1. WSnSe4 [P3m1, no. 156]: PET-OMat-S (machine-learned potential) (remark: doubtful: it includes the strain energy of another functional's geometry) formation energy -0.20 eV/atom
2. CdCl2 [Pnnm, no. 58]: PET-OMAD-S (machine-learned potential) shear modulus (Hill average) 14.08 GPa, Young's modulus (Hill average) 37.26 GPa, Poisson's ratio (Hill average) 0.323, longitudinal speed of sound in a polycrystal 3.598 km/s, transverse speed of sound in a polycrystal 1.841 km/s, elastic Debye temperature 211.7 K
3. Sn3Pb6Si [R3m]: PET-OMAD-S (machine-learned potential) formation energy 0.25 eV/atom
4. ordered Ga0.5Al0.5N [P3m1, no. 156], (11-20) biaxial strain, ε = -1%: DFT-PBEsol strain normal to the (11-20) plane 0.669 %
5. Hf2NbO6 [P-3m1, no. 164]: DFT-PBE formation energy -3.07 eV/atom
6. CdCrGeO5 [C2/c]: PBE+U largest spin moment on one atom 2.230 μB
7. orthorhombic SiSe2 [Ibam, no. 72], (001) biaxial strain, ε = -0.75%: r2SCAN+D3(BJ) lattice constant a 5.900 Å, lattice constant b 9.599 Å, lattice constant c 5.841 Å, density 3.736 g/cm³, mean distance to the nearest neighbour 2.280 Å, shortest distance from Si to its first shell of neighbours 2.280 Å; vs observed: SiSe2 (Ibam): a = 5.76, b = 6.03, c = 9.76 Å (diffraction, on the paper's own axes); unstrained SiSe2 (Ibam): density 3.65 g/cm³
8. Li2Sr6SbAsO12 [R-3, no. 148]: r2SCAN+SOC computed smallest direct gap 4.115 eV
9. Li2NiP2O7 [Imma, no. 74]: PET-OMat-S (machine-learned potential) lowest optical phonon at the zone centre (negative if imaginary) 78.27 cm⁻¹
10. TiSiO4 [Cmmm]: DFT-PBEsol volume 9.1 Å³/atom
11. CuGaSSe [Cc, no. 9], (001) biaxial strain, ε = -0.75%: DFT-PBE (remark: without LO-TO splitting) highest zone-center phonon frequency 319 cm-1
12. Mo2ZrVSe8 [P-3m1, no. 164], lattice parameters set to Hf2ZrVSe8 values: rVV10 mean distance to the nearest neighbour 2.651 Å, mean distance from the Mo site to its 6 nearest neighbours 2.648 Å
13. Hf3Nb5N8 [Pmm2, no. 25]: DFT (LDA) density of states within about 0.4 eV of the Fermi level 0.306 states/eV per atom
14. Sn2PtSSe5, freestanding sheet: DFT (LDA) (remark: doubtful) electron affinity 4.98 eV
15. rock-salt HfN [Fm-3m, no. 225]: DFT-PBEsol bulk modulus 293 GPa; vs observed: bulk modulus 260 GPa
16. CaAl2ZrO6 [I-42m]: MACE-MPA-0+D3(BJ) (machine-learned potential) volume 9.9 Å³/atom